LDA run on tetragonal ordered Ga0.25Al0.75Sb in No. 115, under 8 GPa finished: volume per atom = 25.6 Å³/atom
r2SCAN run on rock salt TiN finished: volume per atom = 9.5 Å³/atom; vs experiment: volume = 9.49 Å³/atom (diffraction)
PBE run on cubic PbTiO3 in Pm-3m, started as Pm-3m finished: v_t (polycrystal) = 3.362 km/s, Debye characteristic temperature from elastic data = 480.3 K; vs experiment: PbTiO3 (P4mm): Debye temperature = 337 K (polycrystal, calorimetric, specific heat)
PBE+U run on tetragonal BiCr2Ba5O10 in No. 139 finished: a-axis length = 5.588 Å, c-axis length = 18.79 Å